First-principles data

According to PBE, HfTi2C3 in C2/m, #12 (+1% axial strain in the [100] direction) has a longest center-to-vertex distance in the Ti coordination polyhedron of 2.245 Å and a mean ε_trans of -0.217 %.
At the PBEsol level, MgCd2HgTe4 in Pm, #6 (-1.5% axial strain in the [010] direction) shows a longest center-to-vertex distance in the Hg coordination polyhedron of 2.825 Å and a mean ε_trans of 0.516 %.
At the PBEsol level, Mo4Re in C2/m, #12 (biaxially strained by -1% in the (001) plane) shows a calculated bandgap of 0.0 eV.
According to MACE-MPA-0 (machine-learned potential), Ge6SiO8 in P63mc, #186 has a formation energy per atom of -1.6 eV/atom.
According to PBE, WC-type WN has a V/N of 10 Å3/atom. As measured, it has a volume of 10.23 Å³/atom (diffraction).
At the PBE+D3 level, Cd2B2O5 in P-1, #2 (+1.5% equibiaxial strain in (010), other strain components zero) shows a conduction-band effective mass of 0.44 mₑ.
At the PBEsol level, LiCrSSe in Cm, #8 (remark: doubtful) shows a harmonic mean of the directional hole effective masses of 0.769 mₑ.
According to PBEsol, BaTiO3 in Amm2, #38 (biaxially strained by +2.4% in the (001) plane) (remark: doubtful: the result may have an error that comes from the set-up or the analysis) has a conduction-band effective mass of 1.14 mₑ. Measurements on unstrained BaTiO3 (phase not stated) find an electron mass of 10 m_e (smallest effective mass, slightly oxygen-deficient).